Compound & Symmetry & System & Method & Remark & Result & experiment \\
\hline
K$_{2}$Te$_{3}$ & #62 & - & DFT-PBE & - & mean atomic volume 39.5 Å³/atom & volume = 38.32 Å³/atom (diffraction) \\
MnNbO$_{6}$Ta & #102 & on the lattice of MgTaNbO6 & DFT-PBEsol & - & net magnetization 0.56 Bohr magnetons per atom & - \\
Mg2Zn3O5 & R3m & - & MACE-MPA-0 (machine-learned potential) & - & G$_{Hill}$ 44.73 GPa; modulus of elasticity (Hill average) 119.8 GPa; c$_{11}$ 204.2 GPa; c$_{12}$ 94.10 GPa; c$_{13}$ 76.74 GPa; c$_{33}$ 209.5 GPa & - \\
AuAsF4 & Cmmm & - & PET-MAD-S 1.6+D3(BJ) (machine-learned potential) & without LO-TO splitting & highest optical phonon frequency at Γ 446 1/cm & - \\
Re1 S2 Te2 Zr1 & P-6m2, #187 & - & DFT-PBEsol & - & near-Fermi-level density of states (DOS, window half-width ≈ 0.2 eV) 0.962 states/eV per atom & - \\
BaNi$_{2}$P$_{2}$ & #139 & +2% biaxial strain in the (001) plane & DFT-PBEsol & - & computed E$_{g}$ 0.00 eV & unstrained BaNi2P2 (122 type, I4/mmm): band gap = 0 eV (a metal, no gap) \\
BaHfO$_{6}$PbSr & #25 & - & hybrid DFT (HSE06) & - & computed minimum direct energy gap 2.975 eV & - \\
As$_{5}$Bi$_{3}$O$_{12}$ & #1 & - & PBE+D3(BJ) & - & calculated density 6.035 g/cc; average nearest-neighbor distance 1.851 Å; average distance from the Bi site to its 3 nearest neighbors 2.157 Å & - \\
ordered W$_{0.5}$Mo$_{0.5}$Te$_{2}$ & #187 & - & DFT (LDA) & - & computed E$_{g}$ 0.71 eV & - \\
ordered PbZr$_{0.5}$Ti$_{0.5}$O$_{3}$ & #99 & - & DFT (r2SCAN) & doubtful & electron effective mass 1.10 m0 & - \\
C$_{6}$CrTa$_{2}$W$_{3}$ & #8 & - & PET-OMat-S (machine-learned potential) & - & G$_{Hill}$ 204.9 GPa; modulus of elasticity (Hill average) 510.8 GPa; Voigt-Reuss-Hill Poisson ratio ν$_{VRH}$ 0.246; polycrystalline P-wave velocity 6.680 km s⁻¹; transverse wave speed c$_{T}$ in a polycrystalline solid 3.874 km s⁻¹; elastic-constant Debye temperature T$_{D}$ 584.2 K & - \\
Ag$_{2}$CoCu$_{5}$ & #156 & - & DFT (r2SCAN) & doubtful: it includes the strain energy of another functional's geometry & E$_{f}$ 0.18 eV/atom & - \\
C15 CaIr2 & Fd-3m & - & PET-OMat-S (machine-learned potential) & - & mean atomic volume 18.1 Å³/atom & - \\
Br$_{6}$CsTiTl & #156 & - & PET-MAD-S 1.6 (machine-learned potential) & - & mean atomic volume 33.6 Å³/atom & - \\
IrPtNi6Si8 & Pm & +1.2% biaxial strain in the (001) plane & PET-OMat-S (machine-learned potential) & - & strain energy per atom 2.841 meV atom⁻¹; mean biaxial stress (tension positive) 2.910 GPa & - \\
GeHf$_{3}$O$_{8}$ & #5 & +2.25% shear strain between [001] and [010] & hybrid DFT (HSE06) & - & computed E$_{g}$ 6.00 eV & - \\
Cl$_{2}$Cs$_{2}$F$_{4}$Si & #139 & +0.5% biaxial strain in the (110) plane & DFT (r2SCAN) & - & computed E$_{g}$ 6.19 eV & - \\
MoReS$_{3}$Se & #156 & - & DFT (LDA) & - & net magnetization 0.00 Bohr magnetons per atom & - \\
ZnAl2S4 & Fd-3m & +1.6% uniaxial strain along [110] & PBE+rVV10L & - & electron effective mass 0.35 m0 & - \\
ordered Cs$_{0.5}$Li$_{0.5}$PbCl$_{3}$ & #123 & at 6 GPa & HSE06@PBE & - & computed E$_{g}$ 2.50 eV & - \\
ordered Ge$_{0.25}$Si$_{0.75}$ & #115 & - & PET-OMAD-S (machine-learned potential) & - & mean atomic volume 20.6 Å³/atom & - \\
Ba$_{2}$LaO$_{8}$Ti$_{3}$ & #123 & - & DFT-PBE & - & E$_{f}$ -3.04 eV/atom & - \\
La2V2O9 & C2/m & at 5 GPa & SevenNet-l3i5 (machine-learned potential) & - & mean atomic volume 13.1 Å³/atom & - \\
clinoenstatite-type GeMgO$_{3}$ & - & at 1.5 GPa & HSE06@PBE & - & computed minimum direct energy gap 4.349 eV & GeMgO3 (Pbca) at ambient pressure: optical gap = 5.68 eV (polycrystal, 295 K, diffuse reflectance) \\
TiVO3 & R3c & - & DFT (LDA) & not the ground state & near-Fermi-level density of states (DOS, window half-width ≈ 0.2 eV) 0.540 states/eV per atom; spin polarization around the Fermi energy 57.78 %; maximum site-projected spin moment 0.850 μB & - \\
Bi$_{2}$SeTe$_{2}$ & #160 & +1.6% uniaxial strain along [1-100] & PBE+D3(BJ) & - & mean atomic volume 31.8 Å³/atom & - \\
KNaMg2As2 & P4mm & - & TPSS & - & computed minimum direct energy gap 1.208 eV & - \\
rock-salt BaO & #225 & at 1 GPa & DFT (LDA) & - & electron effective mass 0.45 m0 & BaO (phase not stated) at ambient pressure: electron mass = 0.86 m_e (500 to 700 K, polaron, Hall mobility) \\
Cl$_{8}$I$_{3}$Sb & #2 & +1% uniaxial strain along [100] & PBE+D3(BJ) & doubtful & electron effective mass 1.93 m0 & - \\
c-BN & - & -1% biaxial strain in the (001) plane & GW (G₀W₀@LDA) & - & computed E$_{g}$ 6.20 eV & unstrained BN (zincblende, F-43m): band gap = 6.4 eV (300 K, indirect) \\
O$_{4}$TaV & #115 & - & PBE+U & - & mean atomic volume 10.3 Å³/atom & - \\
YSc7N8 & P2/m & - & PET-OMat-S (machine-learned potential) & - & K$_{0}$ 187 GPa & - \\